Tl2PbMo2O8 [R-3m] by r2SCAN → calculated band gap 3.60 eV
Cs2Fe2NaS4 [C2, #5] by r2SCAN → calculated band gap 1.39 eV
LaAuPb [P63/mmc] by HSE06 → calculated band gap 0.00 eV
Ca2PbSnTe4 [P4/mmm, #123] by HSE06 → calculated band gap 0.79 eV
Hg3Rb2Te4 [Ibam, #72] by HSE06 → calculated band gap 1.90 eV
Ni5B [Cmcm] by r2SCAN → calculated band gap 0.00 eV
RbLaSe2 [R-3m] by HSE06 → calculated band gap 3.00 eV
manganese dihydroxide [P2_12_12_1, #19] by r2SCAN+rVV10 → calculated band gap 2.13 eV
Ge4K2Sr [R3m, #160] by HSE06 → calculated band gap 1.30 eV
Cl2NiO2Sr2 [I4/mmm, #139] by HSE06 → calculated band gap 3.53 eV
orthorhombic AgCl2Cs by DD-r2SCANH with spin-orbit coupling → calculated band gap 5.39 eV [measured: optical gap = 4.38 eV (powder, indirect, microcrystals grown with NaCl additive (Na/Ag = 0.5), Tauc plot)]
caesium tetrafluoroaluminate [P4/mmm, #123] by HSE06 → calculated band gap 9.48 eV
zinc-blende CdTe [F-43m] by HSE06 → calculated band gap 1.57 eV [measured: band gap = 1.44 eV]
AgBaFTe [P4/nmm, #129] by HSE06 → calculated band gap 2.52 eV
Cr2NaO4 [Cmcm, #63] by r2SCAN → calculated band gap 0.35 eV
Co2NiPd [I-4, #82] by r2SCAN → calculated band gap 0.00 eV
tetragonal As2BaZn2 by r2SCAN+rVV10 → calculated band gap 0.00 eV [measured: band gap = 0.23 eV (tetragonal ThCr2Si2-type (beta), ceramic, four-probe dc conductivity)]
AlCo2Y2 [Immm, #71], NM calculation by r2SCAN → calculated band gap 0.00 eV
LiAg2RhF6 [R-3] by r2SCAN → calculated band gap 2.28 eV
beta-stannous selenide [Cmcm, #63] by r2SCAN → calculated band gap 0.42 eV [measured: SnSe (orthorhombic Pnma layered): band gap = 0.94 eV (powder, 300 K, diffuse reflectance)]
AlBr2LiSe [C222, #21] by HSE06 → calculated band gap 4.76 eV
GaGeNa3O5 [Pna2_1, #33] by r2SCANh → calculated band gap 4.26 eV
lithium boronitride [C2/m, #12] by DD-r2SCANH → calculated band gap 5.49 eV
hafnium fluoride [Pnma, #62] by r2SCAN → calculated band gap 6.75 eV
BeF6Si [Imm2, #44] by r2SCAN0 → calculated band gap 11.05 eV
LaLuO6Y2 [R3, #146] by HSE06 → calculated band gap 5.78 eV
ferric fluoride [C2, #5] by r2SCAN+U → calculated band gap 3.53 eV
Br6Na3W [R-3, #148] by HSE06 → calculated band gap 3.11 eV
InKSn2 [I-42d, #122] by HSE06 → calculated band gap 0.53 eV
tetragonal WO3 [P4/ncc] by HSE06 → calculated band gap 2.38 eV [measured: WO3 (phase not stated): band gap = 2.8 eV (orthorhombic)]
LiH2PO2 [C2/m] by r2SCAN+rVV10 → calculated band gap 5.63 eV
Cl2F2Th [C2/m, #12] by r2SCAN+rVV10 → calculated band gap 3.89 eV